Within LAK, HfPtGe [P-62m] (at 2 GPa) is found to have a volume of 17.2 Å³/atom. TiWCoAl [Pmmm] was studied in PET-OMat-S (machine-learned potential), where its volume equals 14.2 Å³/atom. Within PBE+D3(BJ), TaMoS2Se2 [P3m1] is found to have a volume of 19.3 Å³/atom. Within PBEsol, ordered Hf0.5Ti0.5O2 [C2/m] is found to have a volume of 12.7 Å³/atom. MnNiZn2Te4 [Pmm2] was studied in PET-OMat-S (machine-learned potential), where its volume equals 28.2 Å³/atom. Within LDA, ordered InSe0.875S0.125 [P3m1] is found to have a volume of 27.8 Å³/atom. Within PBEsol, K2Sn2O3 [I213] (+1.6% biaxial strain in the (111) plane) is found to have a volume of 21.0 Å³/atom. When unstrained K2Sn2O3 (R-3m) is measured, the volume is 21.28 Å³/atom (diffraction). Ga2Al2SiO8 [Cm] (+0.75% biaxial strain in the (001) plane) was studied in MACE-MPA-0+D3(BJ) (machine-learned potential), where its volume equals 10.2 Å³/atom. ordered Ta0.5Nb0.5Co3 [P-6m2] (+1.2% uniaxial strain along [0001]) was studied in PBEsol, where its volume equals 11.6 Å³/atom. Within PBE, CaTaPd4P4 [C2/m] is found to have a volume of 16.8 Å³/atom. Within PET-OMat-S+D3(BJ) (machine-learned potential), Sn2PtSe6 [P-3m1] is found to have a volume of 23.3 Å³/atom. Within MACE-MPA-0 (machine-learned potential), ordered Na0.5Li0.5NbO3 [R3] (+0.75% biaxial strain in the (11-20) plane) is found to have a volume of 12.1 Å³/atom. ordered CuI0.25Cl0.75 [P-43m] (-3% biaxial strain in the (111) plane) was studied in r2SCAN, where its volume equals 20.6 Å³/atom. Within PBE+D3(BJ), LiInBr2I2 [P2/m] (-1% biaxial strain in the (100) plane) is found to have a volume of 30.3 Å³/atom. Within PET-OMat-S+D3(BJ) (machine-learned potential), ordered InTe0.25Se0.25S0.5 [P3m1] is found to have a volume of 29.2 Å³/atom. La2PtAu [Amm2] was studied in PET-MAD-S 1.6 (machine-learned potential), where its volume equals 26.3 Å³/atom. chalcopyrite CuInSe2 [I-42d] was studied in PBEsol, where its volume equals 24.1 Å³/atom. When it is measured, the volume is 24.24 Å³/atom (diffraction). RbAgO [I4/mmm] (started as I-4) was studied in PBEsol, where its volume equals 23.9 Å³/atom. Experimentally, it has a volume of 23.74 Å³/atom (diffraction). Within GFN1-xTB (tight binding), zincblende BP (+1.5% uniaxial strain along [111]) is found to have a volume of 12.1 Å³/atom. In experiments on unstrained BP (F-43m), the volume is 11.77 Å³/atom (diffraction). Within PBEsol, Ca2MgPdCd [Imm2] is found to have a volume of 24.7 Å³/atom. Within PBEsol, HgZn5Te6 [Pm] is found to have a volume of 29.0 Å³/atom. Within LDA, VNbMo2 [P2/m] is found to have a volume of 14.8 Å³/atom. BeCo2O3 [Imm2] was studied in SevenNet-l3i5 (machine-learned potential), where its volume equals 10.5 Å³/atom. Within r2SCAN, In6WO12 [R-3] is found to have a volume of 12.4 Å³/atom. Experimentally, it has a volume of 12.19 Å³/atom (diffraction). ordered HfSnSe0.5S3.5 [P1] was studied in PET-MAD-S 1.6 (machine-learned potential), where its volume equals 20.9 Å³/atom. Within PBEsol, AuAg7InPb [Pm] is found to have a volume of 18.6 Å³/atom. Within PBEsol, SmRuSi [P4/nmm] (+1.6% biaxial strain in the (001) plane) is found to have a volume of 20.0 Å³/atom. In the lab, unstrained SmRuSi (P4/nmm) shows a volume of 19.50 Å³/atom (diffraction). Within SCAN, TaC2 [P6/mmm] is found to have a volume of 9.1 Å³/atom. Na2Mn3GaO8 [C2/c] was studied in PBE+U, where its volume equals 11.6 Å³/atom. Within SevenNet-l3i5+D3(BJ) (machine-learned potential), MgZn5O6 [P31m] (-1.5% biaxial strain in the (0001) plane) is found to have a volume of 11.9 Å³/atom. Hf3Si3N8 [Pm] was studied in PBEsol, where its volume equals 13.1 Å³/atom. Ti3Nb2Al3 [P6_3/mcm] (+0.75% biaxial strain in the (10-10) plane) was studied in PET-MAD-S 1.6 (machine-learned potential), where its volume equals 17.6 Å³/atom.